First-principles data

Compound & Space group & System & Theory & Result & experimental value \\
\hline
Tl2BiP2S7 & C2/c & - & SCAN & E$_f$ -0.4 eV/atom & - \\
zincblende MgS & - & - & OFR2 & lattice parameter along the a axis 5.625 Å & a = 5.62 Å (zincblende) \\
WOF$_4$ & P$\bar{1}$ & - & LAK & E$_f$ -2.9 eV/atom & WOF4 (C2/m): formation enthalpy -1394.4 kJ/mol (298.15 K) \\
inverse spinel CoGa$_2$O$_4$ & Imma & on the r2SCAN+U structure & PBEsol-1/2 & calculated energy band gap 0.2 eV & CoGa2O4 (Fd-3m): optical gap 3.55 eV (single crystal, melt-grown bulk, ellipsometry) \\
antiferroelectric orthorhombic NaNbO$_3$ & Pbcm & - & DFT-r2SCAN & mean atomic volume 12 Å^3/atom & volume 11.88 Å³/atom (diffraction) \\
AlAs & - & - & DFT-HSE06 & long-wavelength transverse optical (TO) phonon frequency 361 1/cm & zone-centre TO phonon 360 cm⁻¹ (298 K) \\
TbPO4 & I41/amd & - & r²SCAN+rVV10 & static ε$_r$ 8 & static permittivity 8.5 (ceramic, microwave frequency) \\
GaAs & - & - & r²SCAN+rVV10 & static ε$_r$ 13 & static permittivity 12.5 (cubic, -43m, unclamped) \\
θ-CuAl$_2$ & I4/mcm & - & BEEF-vdW & bulk modulus 97 GPa & bulk modulus 117 GPa (powder, equation of state fit) \\
hexagonal NbB$_2$ & - & - & LAK & E$_f$ -0.8 eV/atom & formation enthalpy -181 kJ/mol (298 K, direct synthesis calorimetry) \\
CsGdCdSe3 & Cmcm & on the r2SCAN+rVV10 structure & PBE0 & calculated minimum direct band gap 3.76 eV & band gap 2.6 eV (single crystal, (010) face) \\
Pd$_3$P$_2$S$_8$ & P$\bar{3}$m1 & - & BEEF-vdW & mean atomic volume 26 Å^3/atom & volume 22.54 Å³/atom (diffraction) \\